Simulation summary

According to r2SCAN+D3(BJ), BiSbSTe2 (space group R3m) has a unit-cell parameter a of 4.205 Å, a c-axis length of 59.88 Å, a density of 6.714 g/cm³ and a mean nearest-neighbour distance of 2.961 Å.

According to DFT (PBEsol), Rb4PCl (space group P-6m2) (at 1 GPa) has a unit-cell parameter a of 5.600 Å, a c-axis length of 7.194 Å, a density of 3.471 g/cm³, a mean nearest-neighbour distance of 3.281 Å, a distance from phosphorus to the closest atom in its first coordination shell of 3.233 Å and a longest P bond length in the first coordination shell of 3.648 Å.

According to DFT (PBEsol), BaMnO3 (space group P63cm) has a unit-cell parameter a of 9.833 Å, a c-axis length of 4.892 Å, a density of 5.844 g/cm³, a mean nearest-neighbour distance of 2.072 Å and a min. NN distance for Mn of 1.895 Å. Experiment gives it a = 9.847, c = 4.808 Å (diffraction). Experiment gives BaMnO3 (β, hexagonal, P63/mmc) a density of 6.07 g/cm³ (pycnometry).

According to DFT (PBE), GaB2As3 (space group Imm2) (-0.5% biaxial strain in the (001) plane) has a unit-cell parameter a of 3.571 Å, a cell length b of 10.78 Å, a c-axis length of 5.189 Å, a density of 5.256 g/cm³, a mean nearest-neighbour distance of 2.149 Å and a distance from boron to the closest atom in its first coordination shell of 2.100 Å.

At the DFT (PBEsol) level, chalcopyrite CuGaSe2 (+2% uniaxial strain along [110]) shows a unit-cell parameter a of 5.631 Å, a c-axis length of 10.95 Å, a density of 5.573 g/cm³, a mean nearest-neighbour distance of 2.400 Å, a distance from selenium to the closest atom in its first coordination shell of 2.388 Å and a longest Se bond length in the first coordination shell of 2.445 Å. As measured, unstrained CuGaSe2 (chalcopyrite, I-42d) has a = 5.61, c = 11 Å (298 K) and a density of 5.56 g/cm³.

At the DFT (PBEsol) level, Hf4ZrN5 (space group R-3m) (at 6 GPa) shows a unit-cell parameter a of 3.163 Å, a c-axis length of 38.76 Å, a density of 12.99 g/cm³ and a mean nearest-neighbour distance of 2.226 Å.

According to DFT (PBEsol), YSc2Al2N5 (space group R3m) (-2% biaxial strain in the (0001) plane) has a unit-cell parameter a of 3.052 Å, a c-axis length of 38.35 Å, a density of 4.877 g/cm³, a mean nearest-neighbour distance of 2.154 Å, a distance from scandium to the closest atom in its first coordination shell of 2.195 Å and a longest Sc bond length in the first coordination shell of 2.200 Å.

According to DFT (PBEsol), ordered Hf0.25Ti0.75O2 (space group Pm) has a unit-cell parameter a of 6.034 Å, a cell length b of 3.789 Å, a c-axis length of 9.143 Å, a density of 3.575 g/cm³, a mean nearest-neighbour distance of 1.855 Å and an angle β between the conventional lattice vectors a and c of 90.78 deg.

At the DFT (PBEsol) level, CsTiICl2 (space group P4/mmm) shows a unit-cell parameter a of 5.070 Å, a c-axis length of 5.686 Å, a density of 4.300 g/cm³, a mean nearest-neighbour distance of 2.807 Å, a distance from titanium to the closest atom in its first coordination shell of 2.535 Å and a longest Ti bond length in the first coordination shell of 2.843 Å.

At the DFT (PBE) level, YInGeSiO7 (space group P1) (-1% biaxial strain in the (001) plane) shows a unit-cell parameter a of 4.816 Å, a cell length b of 5.563 Å, a c-axis length of 5.730 Å, a density of 4.756 g/cm³, a mean nearest-neighbour distance of 1.783 Å and a distance from germanium to the closest atom in its first coordination shell of 1.750 Å.

According to DFT (PBEsol), Ge9C (space group Cm) has a unit-cell parameter a of 12.74 Å, a cell length b of 3.856 Å, a c-axis length of 9.448 Å, a density of 5.466 g/cm³, a mean nearest-neighbour distance of 2.273 Å and an angle β between the conventional lattice vectors a and c of 119.4 deg.

According to DFT (PBE), Fe4Ta2O9 (space group P-3c1) has a unit-cell parameter a of 5.212 Å, a c-axis length of 14.34 Å, a density of 7.178 g/cm³, a mean nearest-neighbour distance of 1.996 Å, a distance from tantalum to the closest atom in its first coordination shell of 1.922 Å and a longest Ta bond length in the first coordination shell of 2.141 Å. In the lab, Fe4Ta2O9 (P-3c1) shows a = 5.232, c = 14.238 Å (trigonal corundum-derived, 296 K, powder XRD).

According to DFT (PBE), Nb5C2N3 (space group Immm) (-1.2% biaxial strain in the (001) plane) has a unit-cell parameter a of 3.102 Å, a cell length b of 4.373 Å, a c-axis length of 16.01 Å, a density of 8.114 g/cm³, a mean nearest-neighbour distance of 2.181 Å and a distance from nitrogen to the closest atom in its first coordination shell of 2.187 Å.

At the DFT (PBEsol) level, RbKPtI6 (space group F-43m) (-0.75% uniaxial strain along [111]) shows a unit-cell parameter a of 11.09 Å, a density of 5.266 g/cm³, a mean nearest-neighbour distance of 2.943 Å, a distance from potassium to the closest atom in its first coordination shell of 3.904 Å, a longest K bond length in the first coordination shell of 3.934 Å and an average strain perpendicular to the loading direction of 0.202 %.

At the DFT (r2SCAN) level, PbIn2ZrO6 (space group R32) shows a unit-cell parameter a of 5.794 Å, a c-axis length of 14.02 Å, a density of 7.630 g/cm³, a mean nearest-neighbour distance of 2.090 Å, a distance from lead to the closest atom in its first coordination shell of 2.377 Å and a longest Pb bond length in the first coordination shell of 2.377 Å.

At the DFT (PBEsol) level, ordered CoSi0.25Ge0.75 (space group R3) shows a unit-cell parameter a of 6.414 Å, a c-axis length of 7.793 Å, a density of 8.643 g/cm³ and a mean nearest-neighbour distance of 2.330 Å.

According to DFT (PBE), TiMoCoAu (space group P4mm) (-0.8% biaxial strain in the (001) plane) has a unit-cell parameter a of 3.141 Å, a c-axis length of 6.050 Å, a density of 11.12 g/cm³, a mean nearest-neighbour distance of 2.619 Å, a distance from gold to the closest atom in its first coordination shell of 2.733 Å and a longest Au bond length in the first coordination shell of 3.223 Å.

At the DFT (PBE) level, CuPt-ordered Ga0.5Al0.5As shows a unit-cell parameter a of 4.067 Å, a c-axis length of 19.92 Å, a density of 4.303 g/cm³ and a mean nearest-neighbour distance of 2.487 Å.

According to DFT (PBEsol), Sr3HfSnO7 (space group I4mm) has a unit-cell parameter a of 4.083 Å, a c-axis length of 20.64 Å, a density of 6.484 g/cm³, a mean nearest-neighbour distance of 2.166 Å, a distance from strontium to the closest atom in its first coordination shell of 2.378 Å and a longest Sr bond length in the first coordination shell of 2.897 Å.

According to DFT (PBE), NiSi3P4 (space group I-42m) has a unit-cell parameter a of 5.206 Å, a c-axis length of 10.44 Å, a density of 3.133 g/cm³, a mean nearest-neighbour distance of 2.212 Å, a distance from nickel to the closest atom in its first coordination shell of 2.168 Å and a longest Ni bond length in the first coordination shell of 2.168 Å. When NiSi3P4 (I-42m) is measured, a = 5.155, c = 10.345 Å (tetragonal famatinite type, 300 K, powder XRD).

At the PBE+U level, Li5VSi2O8 (space group C2) shows a unit-cell parameter a of 7.374 Å, a cell length b of 7.531 Å, a c-axis length of 6.293 Å and an angle β between the conventional lattice vectors a and c of 90.60 deg.

According to PBE+D3(BJ), TaSSe (space group R3m) has a unit-cell parameter a of 3.383 Å, a c-axis length of 18.38 Å, a density of 7.981 g/cm³ and a mean nearest-neighbour distance of 2.509 Å.

According to DFT (PBEsol), FeCoB2 (space group P21/m) (+4.5% uniaxial strain along [001]) has a unit-cell parameter a of 3.893 Å, a cell length b of 2.948 Å, a c-axis length of 5.440 Å, a density of 7.255 g/cm³, a mean nearest-neighbour distance of 1.945 Å and a distance from cobalt to the closest atom in its first coordination shell of 2.099 Å.

At the DFT (PBEsol) level, ordered Zr0.75Hf0.25O2 (space group P-4m2) shows a unit-cell parameter a of 3.575 Å, a c-axis length of 10.32 Å, a density of 7.306 g/cm³, a mean nearest-neighbour distance of 2.070 Å, a distance from oxygen to the closest atom in its first coordination shell of 2.070 Å and a longest O bond length in the first coordination shell of 2.072 Å.